compound, symmetry, system, functional, remark, result, lab value
AlInO₃, #161, -, DFT-PBE, -, hole mass (harmonic mean over directions) 2.719 m_e, -
ordered GeS₀.₅Se₀.₅, #11, "2D sheet, 3 layers", rev-vdW-DF2, -, hole mass (harmonic mean over directions) 0.692 m_e, -
In₃Se₂S, #8, -, r2SCAN+D3(BJ), -, hole mass (harmonic mean over directions) 0.274 m_e, -
In₂TlSbS₄, #121, -, DFT-PBE, -, hole mass (harmonic mean over directions) 0.535 m_e, -
GeCrTe₃, #148, "2D sheet, 2 layers", DFT (LDA), doubtful: the gap is so narrow that the bands may be inverted, hole mass (harmonic mean over directions) 0.218 m_e, -
InOBr, Pmmn, -, PBE+D3(BJ), doubtful, hole mass (harmonic mean over directions) 0.748 m_e, -
SnGeSi4, Cm, -, WC, doubtful: the gap is so narrow that the bands may be inverted, hole mass (harmonic mean over directions) 0.159 m_e, -
Sb₂Se₃, #62, -, PBE+D3(BJ), -, hole mass (harmonic mean over directions) 0.408 m_e, -
ordered Mg₀.₁₂₅Cd₀.₁₂₅Zn₀.₇₅O, #44, -, DFT-PBEsol, -, hole mass (harmonic mean over directions) 0.572 m_e; energy of mixing from MgZn3O4 and CdZn3O4 in the Amm2 structure 1.207 meV/atom, -
HgGeSe₂, #31, -, DFT-PBE, doubtful: it relaxed to a cell whose proportions differ from the given one's by over 8%, hole mass (harmonic mean over directions) 1.071 m_e; shear modulus (Hill average) 15.05 GPa; Young's modulus (Hill average) 36.85 GPa; Poisson's ratio (Hill average) 0.225; longitudinal speed of sound in a polycrystal 2.517 km/s, -
MoSeTe, #160, -, optB88-vdW, -, hole mass (harmonic mean over directions) 1.076 m_e, -
ordered AgAl₀.₅Ga₀.₅Te₂, #82, -, DFT (r2SCAN), -, hole mass (harmonic mean over directions) 0.242 m_e; energy of mixing from AgAlTe2 and AgGaTe2 in the I-42d structure 0.933 meV/atom, -
NiRbKO₂, #63, -, DFT-PBE, doubtful, hole mass (harmonic mean over directions) 1.776 m_e, -
ordered GeSb₂Se₀.₅Te₃.₅, #8, -, DFT (r2SCAN), doubtful: the gap is so narrow that the bands may be inverted, hole mass (harmonic mean over directions) 0.119 m_e, -
HgPdCs₂I₃Cl₃, #42, -, DFT-PBE, -, hole mass (harmonic mean over directions) 1.474 m_e; highest zone-centre vibration of the computed cell 295.7 cm⁻¹, -
α-GeS, -, -, rev-vdW-DF2, -, hole mass (harmonic mean over directions) 0.435 m_e, "hole mass 1.59 m_e (orthorhombic layered, along b, 77 K, ARPES)"
Ti₂N₂S, #36, -, DFT-PBEsol, doubtful, hole mass (harmonic mean over directions) 1.516 m_e, -
PtHfS₂Se₂, #6, -, DFT (LDA), doubtful, hole mass (harmonic mean over directions) 0.706 m_e, -
HfSSe, #156, "2D sheet, 3 layers", DFT (r2SCAN), -, hole mass (harmonic mean over directions) 0.231 m_e, -
Sb₂Te₃, #62, "2D sheet, 2 layers", PBE+D3(BJ), doubtful, hole mass (harmonic mean over directions) 0.715 m_e, -
ordered Zn₀.₂₅Cd₀.₇₅Te₀.₂₅Se₀.₅S₀.₂₅, #8, -, PBE+D3, -, hole mass (harmonic mean over directions) 0.191 m_e, -
MgZnCl4, C2/m, "sheet, 1 layer", PBEsol+D3, doubtful, hole mass (harmonic mean over directions) 1.127 m_e, -
ordered Al₀.₇₅Ga₀.₂₅Te₀.₂₅Se₀.₂₅S₀.₅, #1, -, DFT (LDA), -, hole mass (harmonic mean over directions) 0.807 m_e; energy of mixing from Al4TeSeS2 and Ga4TeSeS2 in the Pm structure -12.66 meV/atom, -
HgZn₂Cd₉S₁₂, #8, -, DFT-PBEsol, -, hole mass (harmonic mean over directions) 0.312 m_e; energy of mixing from Cd3ZnS4 and Cd3HgS4 in the Cm structure -2.763 meV/atom, -